Within PBEsol, GeSi2O6 (C2) (biaxially strained by +3% in the (001) plane) is found to have a mean electron effective mass of 0.53 m_e. Within LDA+U, Ta2Mo2O11 (R-3m) is found to have a mean electron effective mass of 0.66 m_e. Li2CdSiTe4 (I-4) (sheared by +2.25% between the [100] and [001] axes) was studied in PBEsol (remark: doubtful), where its mean electron effective mass equals 0.59 m_e. Sc2InGaO6 (R3) (-1.5% uniaxial strain along [1-100]) was studied in LDA, where its mean electron effective mass equals 0.43 m_e. In the lab, SrTiO3 (Pm-3m) shows an electron mass of 1.5 mₑ (a cyclotron mass, at a low temperature, by quantum oscillations, on electron-doped single crystals). Within PBEsol, SrTiO3 (P63/mmc) is found to have a mean electron effective mass of 0.62 m_e. A two-dimensional crystal of CdF2 (uniaxial ε = +3.2% along the shortest lattice translation) was studied in PBE, where its mean electron effective mass equals 0.55 m_e. GaAlBN3 (P3m1) (at 12 gigapascals) was studied in r2SCAN, where its mean electron effective mass equals 0.40 m_e. ScAsO4 (I-4) was studied in r2SCAN, where its mean electron effective mass equals 0.85 m_e. InGaO3 (Cm) (biaxially strained by -3% in the (100) plane) was studied in PBE, where its mean electron effective mass equals 0.17 m_e. Within PBE, PbB2GeO6 (R-3) is found to have a mean electron effective mass of 0.54 m_e. Within revTPSS, BaSrHf2O6 (P4/mmm) ((001) in-plane biaxial strain of +2%, no out-of-plane cell relaxation) is found to have a mean electron effective mass of 0.49 m_e. Within r2SCAN, Ba3Ti2SnO9 (Cmmm) (biaxially strained by -2% in the (001) plane) (remark: doubtful) is found to have a mean electron effective mass of 1.70 m_e. Within PBE, Sn4Hf3GeN8 (Pm) is found to have a mean electron effective mass of 0.45 m_e. beta-GaAlO3 ((001) in-plane biaxial strain of -3%, no out-of-plane cell relaxation) was studied in PBEsol, where its mean electron effective mass equals 0.33 m_e. Within SCAN, Al4P2AsSb (Cm) (remark: doubtful) is found to have a mean electron effective mass of 0.33 m_e. Within PBEsol, a sheet of Hf2TeSeS2 (+0.5% biaxial strain in its plane) is found to have a mean electron effective mass of 0.35 m_e. Sr2HfMnO6 (I4/m) was studied in AM05 (remark: doubtful), where its mean electron effective mass equals 0.88 m_e. Within r2SCAN, MgAgAs-type LuNiSb is found to have a mean electron effective mass of 0.69 m_e. YScInN3 (C2/m) (at 12 gigapascals) was studied in WC, where its mean electron effective mass equals 0.38 m_e. When MoS2 (P63/mmc) is measured, the electron mass is 0.85 m_e (approximate, electron-doped surface layer, density of order 1e13 cm-2, ARPES). Within LDA, rhombohedral MoS2 is found to have a mean electron effective mass of 0.59 m_e. Within LDA (VWN), ordered AlTe0.5Se0.5 (R3m) is found to have a mean electron effective mass of 0.34 m_e. ordered Hf0.25Ti0.75O2 (Pm) (biaxially strained by -1% in the (001) plane) was studied in SCAN, where its mean electron effective mass equals 1.96 m_e. Within r2SCAN, LiCu3Al4O8 (C2) is found to have a mean electron effective mass of 0.61 m_e. Within PBEsol, ordered Ge0.5Si2.5N4 (I-4) (biaxially strained by -0.8% in the (001) plane) is found to have a mean electron effective mass of 0.61 m_e. TiSiC2 (P3m1) (biaxially strained by -0.75% in the (0001) plane) was studied in PBE+D2, where its mean electron effective mass equals 0.33 m_e. Within PBE, Hf2ZrTiO8 (Amm2) (remark: doubtful) is found to have a mean electron effective mass of 2.42 m_e. Within BLYP, ordered Sn0.25Si0.75O2 (Pmmm) is found to have a mean electron effective mass of 0.39 m_e. Experiment gives In0.5Ga0.5P (alloy, F-43m) an electron mass of 0.092 m_e (film, optically detected cyclotron resonance). Within PBEsol+D3(BJ), CuAu-ordered In0.5Ga0.5P is found to have a mean electron effective mass of 0.06 m_e. La3Si2N3O4 (Immm) (biaxially strained by +0.75% in the (001) plane) was studied in revTPSS, where its mean electron effective mass equals 0.47 m_e. ideal β-cristobalite GeO2 (at 1.5 gigapascals) was studied in PBE, where its mean electron effective mass equals 0.32 m_e. Within PBEsol, SrIn2TiO6 (R32) (cell parameters taken from SrLa2TiO6) is found to have a mean electron effective mass of 0.44 m_e. Within LDA, MgTe (F-43m) is found to have a mean electron effective mass of 0.16 m_e.